PBEsol predicts that Sc3PbC (Pm-3m) has an electronic density of states near the Fermi level (within about 0.2 eV) of 0.500 states/eV per atom, an isotropic shear modulus μ (Hill approximation) of 82.87 GPa, a VRH Young's modulus of 196.8 GPa, an elastic stiffness coefficient c11 of 229.8 GPa, an elastic stiffness coefficient c12 of 42.61 GPa and an elastic stiffness coefficient c44 of 76.40 GPa.

In experiments on unstrained SiO2 (P42/mnm), the optical gap is 8.75 eV (single crystal, 290 K, optical absorption threshold). PBE predicts that rutile-type silicon(IV) oxide (uniaxial strain ∥ [110]: -1.2%) has a calculated band gap E_g of 5.11 eV.

PBEsol gives PtPdAuCd (P2/m) a formation energy per atom of -0.19 eV/atom.

SevenNet-l3i5 (machine-learned potential) predicts that In₃PAs₂ (P3m1) (biaxial ε_∥ = +3%, (0001) plane) has a ΔE vs. the undeformed cell of 15.41 meV/atom and a direction-averaged in-plane stress σ_ip (positive for tension) of 2.778 GPa.

GFN1-xTB (tight binding) predicts that WMo₂S₆ (Cm) (uniaxial strain ∥ [010]: -0.75%) has a ΔE vs. the undeformed cell of 0.476 meV/atom and a uniaxial normal stress (compression negative) of -1.204 GPa.

PET-OMat-S (machine-learned potential) gives Fe4Ni (Fmmm) (+1% biaxial strain in the (001) plane) a ΔE vs. the undeformed cell of 1.954 meV/atom and a direction-averaged in-plane stress σ_ip (positive for tension) of 2.689 GPa.

PET-OMAD-S (machine-learned potential) gives Ru₃Pt (Pm3̄m) an isotropic shear modulus μ (Hill approximation) of 201.5 GPa, a VRH Young's modulus of 496.7 GPa, an elastic stiffness coefficient c11 of 540.0 GPa, an elastic stiffness coefficient c12 of 194.1 GPa, an elastic stiffness coefficient c44 of 223.2 GPa and a Poisson's ratio (Hill) of 0.232.

RPBE predicts that Fe₂Co₃Ni₃ (R3̄m) has a net spin moment of 1.53 Bohr magnetons per atom.

PET-MAD-S 1.6 (machine-learned potential) gives ZrSiC2 (R3m) an atomic volume of 13.4 A^3/atom.

PBE+D3(BJ) predicts that Ti₃S₅Se (P3m1) has a lowest ω_opt(Γ) (< 0 if imaginary) of 36.84 cm^-1.

r2SCAN predicts that Mn₂PI (R3̄m) (using the Mn₂PBr cell parameters) has a net spin moment of 1.51 Bohr magnetons per atom.

PBE+D3(BJ) gives SnPtTe₄ (P3̄m1) a bulk modulus K of 60 GPa.

PBE gives CrMoC2 (R-3m) an atomic volume of 9.6 A^3/atom.

When unstrained HgSe (F-43m) is measured, the electron mass is 0.03 m_e (density-of-states). r2SCAN predicts that cinnabar-type mercury(II) selenide (P3₂21) (using the HgS cell parameters) has a CBM effective mass of 0.56 m0.

HSE06@PBE predicts that a nanosheet of CaCdCl₄ has a calculated minimum direct band gap of 5.436 eV.

Experiment gives ZnS (8H, P63mc) at ambient pressure a band gap of 3.83 eV. PBE+D3(BJ) predicts that 8H-ZnS (P63mc) (at 8 GPa) has a calculated band gap E_g of 2.61 eV.